First-principles data

formula & space group & case & method & remark & volume [Å³ per atom] & experiment \\
\hline
NiAs-type molybdenum mononitride & P6$_3$/mmc, #194 & (0001) in-plane biaxial strain of +1% & PET-OMAD-S (machine-learned potential) & - & 9.9 & unstrained MoN (P63mc): volume = 10.01 Å³/atom (diffraction) \\
GeSn$_3$O$_8$ & Pmmm, #47 & - & GGA-PBEsol & - & 11.5 & - \\
Ba2TiSi2O8 & P4bm & +1.5% biaxial strain in the (001) plane & GGA-PBE & - & 15.4 & unstrained Ba2TiSi2O8 (P4bm): volume = 16.17 Å³/atom (diffraction) \\
NiFe$_3$O$_6$ & R3, #146 & - & GGA-PBEsol & doubtful & 8.6 & - \\
cubic perovskite cesium cadmium fluoride & - & - & r²SCAN & - & 17.8 & - \\
hcp tantalum metal & - & - & EAM (force field) & doubtful: it relaxed to a cell whose proportions differ from the given one's by over 8% & 17.7 & Ta (P-421m): volume = 18.41 Å³/atom (diffraction) \\
platinum ditelluride (PtTe$_2$) & P$\bar{3}$m1, #164 & - & DFT-LDA & - & 23.5 & volume = 24.43 Å³/atom (diffraction) \\
Mo2AlN3 & Immm & at 8 GPa & PET-OMat-S (machine-learned potential) & - & 9.3 & - \\